First-principles data

[DFT-PBEsol] FeB-type HfSi (Pnma), +1.5% biaxial strain in the (001) plane: DOS within ~0.2 eV of E_F = 0.223 states/eV per atom, average of the two in-plane principal stresses (tension taken as positive) = 4.695 GPa
[DFT-r2SCAN] Ag3In3Au2 (Pmm2, no. 25), external pressure of 4 GPa: cell volume per atom = 18.7 Å^3/atom
[DFT-PBE] cubic Laves phase NaPt2: VRH shear modulus G = 67.68 GPa, isotropic Young's modulus in the Voigt–Reuss–Hill (VRH) scheme = 171.8 GPa, C11 = 192.2 GPa, C12 = 90.14 GPa, C44 = 81.76 GPa, Hill-averaged Poisson ratio = 0.269
[DFT-PBE] NiFe (R-3m, no. 166): cell volume per atom = 11.3 Å^3/atom [experimental value: NiFe (P4/mmm): volume 11.49 Å³/atom (diffraction)]